First-principles data

| Compound | Space group | System | Method | Remark | Result | experiment |
|---|---|---|---|---|---|---|
| 10H-ZnS | No. 186 | -1.6% (10-10) biaxial strain | GGA-PBEsol | - | strain energy per atom 4.761 meV/atom; mean biaxial stress (tension positive) -2.253 GPa | - |
| Al7Ga | No. 65 | -3% uniaxial deformation along [010], cell otherwise fixed | GGA-PBE | - | electronic density of states near the Fermi level (within about 0.2 eV) 0.412 states/eV per atom | - |
| half-Heusler NiVAs | - | - | SevenNet-l3i5 (machine-learned potential) | - | bulk modulus B 117 GPa | - |
| Se2SiO6 | No. 14 | - | PW91 | doubtful: it includes the strain energy of another functional's geometry | formation energy -1.33 eV/atom | - |
| Na2YAuBr6 | Fm-3m | - | revPBE | - | mean atomic volume 35.4 Å³/atom | - |
| BiSnCuAu | No. 156 | -2% (11-20) biaxial strain | GGA-PBE | - | electronic density of states near the Fermi level (within about 0.2 eV) 0.432 states/eV per atom; average Fermi velocity 7.985 10⁵ m/s; strain energy per atom 5.379 meV/atom; mean biaxial stress (tension positive) -1.822 GPa | - |
| CdF2 | - | two-dimensional crystal | LDA | doubtful | m_h* (harmonic average over directions) 1.655 m0 | - |
| wurtzite SiGe | No. 186 | - | PBE0 | - | calculated E_g^dir 1.607 eV | - |
| BiFeO2S | P4mm | +4.5% uniaxial strain along [110] | GGA-PBE | - | magnetization M 0.00 μ_B/atom | - |
| CuAgLiTe2 | No. 12 | - | SevenNet-0 (machine-learned potential) | doubtful: it relaxed to a cell whose proportions differ from the given one's by over 8%; without LO-TO splitting | highest Γ-point phonon frequency 386 cm⁻¹ | - |
| AlInGaScO6 | No. 8 | +1.6% uniaxial strain parallel to [010] | GGA-PBEsol | - | calculated E_g 2.81 eV | - |
| Bi2SSeTe | R3m | - | PBE+D3(BJ) | - | conduction-band effective mass 0.14 m0 | - |
| Sn8S3Se3Te2 | Pm | - | LDA | - | conduction-band effective mass 0.19 m0 | - |
| TiZrBa2O6 | No. 123 | +4.5% uniaxial deformation along [001], cell otherwise fixed | LDA | - | avg. NN distance r_NN 2.150 angstrom; shortest bond length from Ti to its first coordination sphere 1.828 angstrom; maximum first-shell bond length around titanium 2.175 angstrom | - |
| Mn3CuZn4 | Cmmm | - | PET-OMat-S (machine-learned potential) | - | bulk modulus B 91 GPa | - |
| NbBiBa2O6 | No. 123 | - | revPBE | - | electronic density of states near the Fermi level (within about 0.2 eV) 0.105 states/eV per atom | - |
| Mn3Sn2Ge3As6 | I-4 | - | GGA-PBE | - | mean atomic volume 21.2 Å³/atom | - |
| Ta2O5 | No. 59 | -2% (100) biaxial strain | CHGNet 0.3.0+D3(BJ) (machine-learned potential) | - | mean atomic volume 13.7 Å³/atom | unstrained Ta2O5 (Pmmm): volume = 12.73 Å³/atom (diffraction) |
| Ga4Se3S | P3m1 | -1% biaxial strain in the (0001) plane | HSE06@PBE | - | calculated E_g^dir 1.892 eV | - |
| Ti2SnPb3O9 | No. 99 | - | GGA-PBEsol | - | conduction-band effective mass 0.78 m0 | - |
| Sn4SrBa3O12 | No. 25 | - | rigid-ion Morse (force field) | doubtful | mean atomic volume 13.9 Å³/atom | - |
| TaGaCaSrO6 | No. 82 | - | PBE0@PBE | - | calculated E_g 6.82 eV | - |
| Sn2HfSiO8 | No. 35 | -2.25% uniaxial strain parallel to [010] | GGA-PBEsol | - | calculated E_g^dir 1.997 eV | - |
| Cr2Si | No. 164 | -0.8% (11-20) biaxial strain | GGA-PBE | doubtful | magnetization M 0.61 μ_B/atom | - |
| Pd2Ni3 | R-3m | - | GGA-PBE | - | mean atomic volume 12.9 Å³/atom | - |
| α-PbCsI3 | No. 221 | - | revPBE | - | ν_VRH 0.293; longitudinal wave velocity of the polycrystalline aggregate 2.183 km s⁻¹; isotropic aggregate V_S 1.181 km s⁻¹; Debye temperature from elastic wave velocities 102.9 K | - |
| ScB3N4 | No. 25 | - | LDA | - | mean atomic volume 9.9 Å³/atom | - |
| beta-V2O5 | - | - | PBE+D3(BJ) | - | calculated E_g 1.52 eV | V2O5 (Pmmn): band gap = 2.1 eV |
| Sr3FeSi5O14 | P1 | - | PBE+U | - | formation energy -3.20 eV/atom | - |
| hydrophilite (CaCl2) | - | +1% (100) biaxial strain | MS2 | - | calculated E_g^dir 6.182 eV | unstrained CaCl2 (Pnnm): band gap = 10.5 eV (single crystal, XPS and quantum yield) |
| WS3 | Pm-3m | - | r²SCAN | - | bulk modulus B 103 GPa | - |
| InB7N8 | No. 8 | - | PET-OMAD-S+D3(BJ) (machine-learned potential) | - | mean atomic volume 11.3 Å³/atom | - |